Simulation summary

4Hb-tantalum disulphide (No. 194) (under biaxial strain of -0.75% in the (11-20) plane) was studied in r²SCAN, where its density of states within about 0.4 eV of the Fermi level equals 0.505 states/eV per atom. orthorhombic NaKAuAs (No. 40) was studied in SCAN+rVV10, where its volume equals 25.7 Å³/atom. YScAsTe (R3m) was studied in PBEsol, where its resistivity at 300 K equals 34.2 μΩ cm. Within AM05, rhombohedral Be3Zn2S5 (No. 160) is found to have a calculated smallest direct gap of 3.155 eV. YNi3Al2 (Cmmm) (on the lattice of YNi3Ga2) was studied in PBEsol, where its electron-phonon coupling constant λ equals 0.389 and its electrons' mean free path at 300 K equals 6.270 nm. Within PBEsol, rhombohedral Ga3AlP2As2 (No. 160) (under biaxial strain of +3% in the (11-20) plane, other dimensions fixed) is found to have a calculated band gap of 0.57 eV. cubic Cu3N (cuprous nitride) (No. 221) (-1.5% axial strain in the [111] direction) was studied in r²SCAN, where its lowest optical phonon at the zone centre (negative if imaginary) equals 89.68 cm⁻¹. Within r²SCAN, Li2ThGeS4 (P2/m) is found to have a formation energy of -1.44 eV/atom. monoclinic PdS2Cl2 (No. 12) was studied in r2SCAN+D3(BJ), where its lattice constant a equals 13.34 Å, its lattice constant b equals 3.610 Å, its lattice constant c equals 4.344 Å, its density equals 3.877 g/cm³, its mean distance to the nearest neighbour equals 2.203 Å and its mean distance from Pd to its 6 nearest neighbours equals 2.384 Å. Within HSE06, cubic Sc5CuS8 (No. 216) is found to have a calculated band gap of 2.12 eV. Within r²SCAN, rhombohedral Al7P4As3 (No. 160) is found to have a volume of 21.5 Å³/atom. In the lab, RbICl2 (Pnma) shows a formation enthalpy of -491.3 kJ/mol (powder, reaction calorimetry with aqueous silver nitrate). hexagonal RbICl2 (rubidium dichloroiodate) (No. 194) was studied in PET-OMAD-S+D3(BJ) (machine-learned potential), where its formation energy equals -1.28 eV/atom. MAX-phase Mn2GaC was studied in MS1, where its formation energy equals -0.15 eV/atom. Within PBEsol, hexagonal Zr2S (No. 194) is found to have a density of states within about 0.2 eV of the Fermi level of 0.432 states/eV per atom. When FeSi (P213) at ambient pressure is measured, the shear modulus is 116.5 GPa (ultrasonic interferometry with synchrotron X-rays) and the Young's modulus is 310 GPa. Within PBEsol, cubic FeSi (iron monosilicide) (No. 221) (P = 3 GPa) is found to have a density of states within about 0.2 eV of the Fermi level of 0.359 states/eV per atom, a mean Fermi velocity of 1.856 10⁵ m/s, a shear modulus (Hill average) of 131.4 GPa, a Young's modulus (Hill average) of 339.9 GPa, an elastic constant C11 of 485.9 GPa and an elastic constant C12 of 168.7 GPa. tetragonal Cs2SrH4 (No. 139) was studied in revTPSS, where its formation energy equals -0.40 eV/atom.